Calculated properties

tetragonal TiIr2Au (P4/mmm, tetragonal) by PET-OMAD-S (machine-learned potential) (remark: without LO-TO splitting) → highest Γ-point phonon frequency 200 cm⁻¹
TlFeS2 (C2/m) by PET-OMat-S (machine-learned potential) (remark: not the ground state) → average volume per atom 23.1 Å^3/atom [experiment: volume = 23.69 Å³/atom (diffraction)]
tetragonal YZrTe (P4/nmm, tetragonal), lattice parameters set to ScZrTe values by HISS → density of states within about 0.2 eV of the Fermi energy 0.429 states/eV per atom
tetragonal Na2TlPS4 (I-42m, tetragonal) by PET-OMat-S (machine-learned potential) → formation energy -0.73 eV/atom
rhombohedral perovskite LaAlO3, biaxial ε∥ = -1.5%, (0001) plane by PBEsol → average volume per atom 10.6 Å^3/atom [experiment: unstrained LaAlO3 (R-3c): volume = 11.05 Å³/atom (diffraction)]
tetragonal LaIrAl5 (P4/mmm, tetragonal) by r2SCAN → formation energy -0.63 eV/atom
monoclinic TaW2Ru (C2/m, monoclinic) by HISS → average volume per atom 15.6 Å^3/atom
RbIO3 (Pmn21) by PBEsol → orientationally averaged electronic relative permittivity εr,∞ 3.930, zero-frequency electronic refractive index (directional average) 1.982
trigonal HgZnSeTe (P3m1, trigonal) by PBEsol → calculated bandgap energy 0.00 eV
Pd2CuIn (P4/mmm) by PET-OMat-S (machine-learned potential) (remark: without LO-TO splitting) → highest Γ-point phonon frequency 196 cm⁻¹
Mg4P6N12S (I-43m) by LDA (remark: doubtful: it includes the strain energy of another functional's geometry) → formation energy -1.18 eV/atom
cubic Gd3ScO (Pm-3m, cubic), at 3 GPa by HSE06 (remark: not the ground state) → calculated bandgap energy 0.00 eV
rhombohedral YAuF6 (R-3, rhombohedral) by PBEsol+U → calculated bandgap energy 0.00 eV
trigonal HfTi2ZrN4 (P3m1, trigonal) by r2SCAN → calculated density 8.178 g cm⁻³, average nearest-neighbor distance ⟨dNN⟩ 2.193 Å, lattice constant a 3.055 Å, lattice constant c 10.59 Å, average of the 6 shortest interatomic distances from the Zr site 2.254 Å
Ba3BeN2S (P4/mmm) by HISS+SOC → average volume per atom 24.1 Å^3/atom
tetragonal BaVNiAs2 (I-4m2, tetragonal) by TM → calculated bandgap energy 0.00 eV